Simulation summary

formula; space group; functional; remark; result; lab value
4H-SZn; P63mc, No. 186; r²SCAN; -; "gap slope with pressure 58.9 meV/GPa; calculated gap slope with log volume -4.62 eV; calculated least direct gap slope with log volume -4.62 eV; hydrostatic bulk modulus 78.4 GPa"; "SZn (phase not stated): pressure slope of the gap = 65 meV/GPa (direct gap E0); SZn (zincblende, F-43m): bulk modulus = 76.37 GPa"
Er2S3; P21/m, No. 11; r²SCAN; 4f levels left out; "gap slope with pressure -41.0 meV/GPa; calculated gap slope with log volume 3.27 eV; calculated least direct gap slope with log volume 3.27 eV; hydrostatic bulk modulus 79.9 GPa"; -
Cu2La2O2SSe; P4mm, No. 99; r²SCAN; -; "gap slope with pressure -7.9 meV/GPa; calculated gap slope with log volume 0.67 eV; calculated least direct gap slope with log volume 0.67 eV; hydrostatic bulk modulus 84.1 GPa"; -
CaO4; P2/m, No. 10; r2SCAN+rVV10; -; "gap slope with pressure -30.1 meV/GPa; calculated gap slope with log volume 0.80 eV; calculated least direct gap slope with log volume 0.28 eV; log moment slope with log volume 0.23; hydrostatic bulk modulus 26.6 GPa"; -
Hf(SO4)2·4H2O; Fddd; r2SCAN+rVV10; -; "gap slope with pressure 63.3 meV/GPa; calculated gap slope with log volume -4.09 eV; calculated least direct gap slope with log volume -4.05 eV; hydrostatic bulk modulus 64.6 GPa"; -
α-CuNaO4P; -; r²SCAN; -; "gap slope with pressure -11.5 meV/GPa; calculated gap slope with log volume 0.51 eV; calculated least direct gap slope with log volume 0.60 eV; log moment slope with log volume -0.04; hydrostatic bulk modulus 44.9 GPa"; -
Ba2ClCuO2; R-3m, No. 166; r²SCAN; -; "gap slope with pressure -6.8 meV/GPa; calculated gap slope with log volume 0.32 eV; calculated least direct gap slope with log volume 0.32 eV; hydrostatic bulk modulus 46.8 GPa"; -
CeK2O8P2; I41/amd, No. 141; r²SCAN; -; "gap slope with pressure 49.6 meV/GPa; calculated gap slope with log volume -3.64 eV; calculated least direct gap slope with log volume -3.66 eV; hydrostatic bulk modulus 73.3 GPa"; CeK2O8P2 (monoclinic, P21/c): bulk modulus = 52 GPa (high-pressure powder XRD)